First-principles data

## ZnO
HSE06@PBE results
calculated band gap: 2.4 eV
experimental value: band gap 3.4 eV (0 K)

## CaRh2P2 (space group I4/mmm)
DFT (PBE) results
density of states within about 0.2 eV of the Fermi level: 0.600 states/eV per atom
Drude plasma energy (mean over directions): 2.769 eV
Drude plasma energy (in the basal plane): 2.229 eV
Drude plasma energy (along c): 3.615 eV
resistivity times mean free path, ρλ (mean over directions): 22.91 10⁻¹⁶ Ω m²
resistivity times mean free path, ρλ (in the basal plane): 33.64 10⁻¹⁶ Ω m²

## trigonal Te (space group P3₂21), +3.6% uniaxial deformation along [0001]
PBE+rVV10L results
calculated band gap: 0.0 eV
experimental value: unstrained Te (P3121): band gap 0.34 eV (300 K)

## tetragonal BiBa₂NbO₆ (space group P4/mmm)
DFT (PBE) results
formation energy: -2.3 eV/atom

## EuGe2-type CaSi₂
MACE-MPA-0 (machine-learned potential) results
remark: without LO-TO splitting
highest zone-center phonon: 388 cm-1
experimental value: CaSi2 (layered Zintl phase, R-3m): highest zone-centre phonon 415 cm⁻¹ (powder, Raman spectroscopy)

## tetragonal Sr₂AlTaO₆ (space group P4/mmm)
DFT (PBE) results
remark: doubtful: it includes the strain energy of another functional's geometry
formation energy: -3.0 eV/atom

## Zn₃Pb₂SiCl₁₈, free-standing 2D crystal
DFT (r2SCAN) results
lattice constant a: 10.83 Å
mean distance to the nearest neighbour: 2.399 Å
height between the outermost atoms: 2.943 Å

## tetragonal Ba₂RuTaO₆ (space group P4/mmm), under biaxial strain of +3% in the (001) plane
DFT (PBEsol) results
magnetic moment: 0.1 μB/atom